Computed values

O14 Pb1 Ti3 Y4 (R-3m) by HSE06 → HSE06 bulk modulus 191 GPa, shear modulus (HSE06) 101 GPa, elastic modulus E at the HSE06 level 258 GPa
Ca1 O3 Pb2 (Pnma) by HSE06 → HSE06 bulk modulus 24 GPa, shear modulus (HSE06) 16 GPa, elastic modulus E at the HSE06 level 40 GPa
zinc blende beryllium selenide (F-43m) by HSE06 → HSE06 bulk modulus 80 GPa, shear modulus (HSE06) 58 GPa, elastic modulus E at the HSE06 level 140 GPa [experiment: bulk modulus 92.2 GPa (zinc blende (B3), powder, 300 K)]
Dy3 O7 Ta1 (C2221) by HSE06 → HSE06 bulk modulus 153 GPa, shear modulus (HSE06) 90 GPa, elastic modulus E at the HSE06 level 226 GPa